| formula | space group | functional | E_f [eV/atom] | observed |
|---|---|---|---|---|
| Rh16(BSO2)(BO3)15 | #1 | B3LYP | -1.81 | - |
| A15 Nb3Al | Pm-3n | DFT-r2SCAN | -0.22 | formation enthalpy = -77 kJ/mol (powder, 298 K, Knudsen effusion vapour pressure) |
| Mg4(CN2)3Cl2 | #164 | r2SCAN+rVV10 | -1.05 | - |
| Ba6Mg19Al4 | #71 | DFT-r2SCAN | -0.13 | - |
| Cs2NaGaF6 | #225 | PBE0 | -2.93 | - |
| LaY35UMo5O72 | #1 | DFT-r2SCAN | -3.58 | - |
| K2PtTe2 | #71 | r2SCAN+rVV10 | -0.94 | - |
| Ti4BeGe5Sb2 | #38 | DFT-r2SCAN | -0.40 | - |
| TaV2C2 | #166 | DFT-r2SCAN | -0.59 | - |
| Ni10Ir5OsTe32 | #12 | DFT-r2SCAN | -0.24 | - |
| W2SbTe3 | #31 | r2SCAN+rVV10 | 0.04 | - |
| MnPd2 | #62 | DFT-r2SCAN | -0.46 | - |
| CdGeN2 | #122 | DFT-r2SCAN | -0.10 | - |
| CdBeTe2 | P3m1 | r2SCAN+rVV10 | -0.29 | - |
| La3NbO7 | #63 | DFT-r2SCAN | -3.58 | - |
| Ag2Nb2O7 | R3m | DFT-r2SCAN | -1.82 | - |
| LiIn7Ge7O24(SO4) | P1 | DFT-r2SCAN | -1.79 | - |
| half-Heusler ZrNiSb | - | DFT-r2SCAN | -0.69 | - |
| Cs2Ni2C6O15 | P-31c | r2SCAN+U | -1.56 | - |
| Sr11CaGdBi11Cu12S36 | Pm | DFT-r2SCAN | -1.12 | - |
| NaCu15Ga16Te32 | #81 | HSEsol | -0.41 | - |
| Li7CaBi | #156 | r2SCAN+rVV10 | -0.22 | - |
| Gd2Hf2O7 | Fd-3m | BEEF-vdW | -3.54 | - |
| Pt15RuAsS15 | P1 | DFT-r2SCAN | -0.44 | - |
| MgCuGa2 | #62 | DFT-r2SCAN | -0.14 | - |
| Lu3RhS6 | #43 | r2SCAN+rVV10 | -1.83 | - |
| Rb2Mg2BrCl5 | P4/mmm | r2SCAN+rVV10 | -2.21 | - |
| Na2WO4 | Fd-3m | DFT-HSE06 | -2.16 | formation enthalpy = -1544.7 kJ/mol (single crystal, 298.15 K, solution calorimetry) |
| TaSe2 | #147 | r2SCAN+rVV10 | -0.93 | - |
| Sr4Bi2Se | #55 | DFT-r2SCAN | -1.39 | - |
| Cs2SrTi2O6 | #139 | DFT-r2SCAN | -2.90 | - |
| LiZr3Al2N | #227 | DFT-r2SCAN | -0.83 | - |